Simulation summary

formula	space group	functional	result	lab value
Mg2Pt3O8	P63mc	DFT (PBEsol)	elastic constant C13 91.50 GPa; elastic constant C33 134.0 GPa; elastic constant C44 42.00 GPa; Poisson's ratio (Hill average) 0.321; longitudinal speed of sound in a polycrystal 4.978 km/s; transverse speed of sound in a polycrystal 2.556 km/s	-
Ca2H2ClBr	P4mm	optB88-vdW	elastic constant C13 30.46 GPa; elastic constant C33 35.94 GPa; elastic constant C44 31.23 GPa	-
Se	P3121	DFT (PBEsol)	elastic constant C13 29.13 GPa; elastic constant C33 103.9 GPa; elastic constant C44 38.52 GPa; Poisson's ratio (Hill average) 0.224	C13 = 25.2 GPa (trigonal, single crystal, 298 K), C33 = 74.1 GPa (hexagonal, single crystal, 300 K), C44 = 18.3 GPa (at room temperature, on a single crystal), Poisson's ratio = 0.27 (trigonal, isotropic value calculated from elastic data)
D022 TaAl$_3$	-	DFT (PBEsol)	elastic constant C13 59.41 GPa; elastic constant C33 290.6 GPa; elastic constant C44 109.9 GPa; Poisson's ratio (Hill average) 0.188; longitudinal speed of sound in a polycrystal 6.398 km/s; transverse speed of sound in a polycrystal 3.965 km/s	-
trigonal CaTiO$_2$S	P3m1	DFT (PBE)	elastic constant C13 78.48 GPa; elastic constant C33 180.3 GPa; elastic constant C44 69.30 GPa; Poisson's ratio (Hill average) 0.329; longitudinal speed of sound in a polycrystal 6.930 km/s; transverse speed of sound in a polycrystal 3.501 km/s	-
hexagonal Ba$_3$S$_2$Se	P$\bar{6}$m2	DFT (PBEsol)	elastic constant C13 28.04 GPa; elastic constant C33 83.46 GPa; elastic constant C44 26.23 GPa; Poisson's ratio (Hill average) 0.281; longitudinal speed of sound in a polycrystal 3.942 km/s; transverse speed of sound in a polycrystal 2.176 km/s	-
rhombohedral Al$_4$P$_3$As	R3m	DFT (PBE)	elastic constant C13 39.61 GPa; elastic constant C33 156.6 GPa; elastic constant C44 39.91 GPa; Poisson's ratio (Hill average) 0.259; Vickers hardness (empirical estimate) 6.832 GPa; longitudinal speed of sound in a polycrystal 7.225 km/s	-
bct Sn	I4/mmm	r2SCAN meta-GGA	elastic constant C13 46.65 GPa; elastic constant C33 78.17 GPa; elastic constant C44 9.54 GPa; Poisson's ratio (Hill average) 0.382; longitudinal speed of sound in a polycrystal 3.060 km/s; transverse speed of sound in a polycrystal 1.337 km/s	Sn (I41/amd): longitudinal speed of sound = 3.32 km/s (293 K, isotropic solid), transverse speed of sound = 1.67 km/s (polycrystal, 295 K); Sn (tetragonal, I41/amd): Poisson's ratio = 0.33 (298 K)
RuCuAl2	P4/mmm	DFT (PBEsol)	elastic constant C13 137.5 GPa; elastic constant C33 278.3 GPa; elastic constant C44 126.3 GPa; Poisson's ratio (Hill average) 0.315; longitudinal speed of sound in a polycrystal 6.313 km/s; transverse speed of sound in a polycrystal 3.284 km/s	-
rhombohedral YAlN$_2$	R$\bar{3}$m	DFT (PBE)	elastic constant C13 86.54 GPa; elastic constant C33 403.9 GPa; elastic constant C44 97.88 GPa	-
rhombohedral B$_2$NP	R3m	DFT (PBE)	elastic constant C13 71.32 GPa; elastic constant C33 599.8 GPa; elastic constant C44 180.1 GPa	-
trigonal AgCuCl$_2$	P3m1	DFT (PBEsol)	elastic constant C13 48.71 GPa; elastic constant C33 87.50 GPa; elastic constant C44 3.91 GPa	-
rhombohedral AsAlO$_3$	R3m	PBEsol+D3(BJ)	elastic constant C13 34.42 GPa; elastic constant C33 194.0 GPa; elastic constant C44 40.63 GPa; Poisson's ratio (Hill average) 0.280; longitudinal speed of sound in a polycrystal 6.644 km/s; transverse speed of sound in a polycrystal 3.672 km/s	-
trigonal Al$_3$P$_2$As	P3m1	DFT (PBEsol)	elastic constant C13 43.78 GPa; elastic constant C33 157.6 GPa; elastic constant C44 38.32 GPa	-
trigonal NbMoN	P3m1	DFT (PBEsol)	elastic constant C13 219.4 GPa; elastic constant C33 431.1 GPa; elastic constant C44 96.24 GPa; Drude plasma energy (mean over directions) 6.336 eV; Drude plasma energy (in the basal plane) 6.033 eV; Drude plasma energy (along c) 6.901 eV	-
rhombohedral Y$_2$AlInN$_4$	R3m	DFT (PBEsol)	elastic constant C13 96.34 GPa; elastic constant C33 361.4 GPa; elastic constant C44 93.60 GPa; Poisson's ratio (Hill average) 0.280; longitudinal speed of sound in a polycrystal 7.001 km/s; transverse speed of sound in a polycrystal 3.868 km/s	-
trigonal CdBeSSe	P3m1	RPBE	elastic constant C13 38.05 GPa; elastic constant C33 146.5 GPa; elastic constant C44 21.65 GPa; Poisson's ratio (Hill average) 0.322; longitudinal speed of sound in a polycrystal 4.465 km/s; transverse speed of sound in a polycrystal 2.288 km/s	-
rhombohedral InGaS$_2$	R3m	PBE+D3(BJ)	elastic constant C13 12.26 GPa; elastic constant C33 38.09 GPa; elastic constant C44 10.38 GPa	-
rhombohedral KBiO$_2$	R$\bar{3}$m	PBE+D3(BJ)	elastic constant C13 41.00 GPa; elastic constant C33 108.3 GPa; elastic constant C44 35.73 GPa; Poisson's ratio (Hill average) 0.263; longitudinal speed of sound in a polycrystal 4.361 km/s; transverse speed of sound in a polycrystal 2.473 km/s	-
hexagonal MoSeTe	P$\bar{6}$m2	DFT-LDA	elastic constant C13 14.69 GPa; elastic constant C33 54.64 GPa; elastic constant C44 23.49 GPa; Poisson's ratio (Hill average) 0.194	-
SrMgSe2	R-3m	DFT (PBEsol)	elastic constant C13 35.47 GPa; elastic constant C33 94.01 GPa; elastic constant C44 35.04 GPa	-
tetragonal MgGeAs$_2$	I$\bar{4}$2d	r²SCAN+D3(BJ)	elastic constant C13 51.73 GPa; elastic constant C33 76.66 GPa; elastic constant C44 42.87 GPa; Poisson's ratio (Hill average) 0.297; longitudinal speed of sound in a polycrystal 4.924 km/s; transverse speed of sound in a polycrystal 2.646 km/s	-
rhombohedral CdInAlO$_4$	R3m	DFT-LDA	elastic constant C13 134.8 GPa; elastic constant C33 304.9 GPa; elastic constant C44 19.24 GPa; Poisson's ratio (Hill average) 0.401; longitudinal speed of sound in a polycrystal 5.905 km/s; transverse speed of sound in a polycrystal 2.402 km/s	-
trigonal Sc$_2$InGaO$_6$	P$\bar{3}$m1	DFT (PBE)	elastic constant C13 75.56 GPa; elastic constant C33 245.9 GPa; elastic constant C44 61.17 GPa; Poisson's ratio (Hill average) 0.377; longitudinal speed of sound in a polycrystal 6.533 km/s; transverse speed of sound in a polycrystal 2.900 km/s	-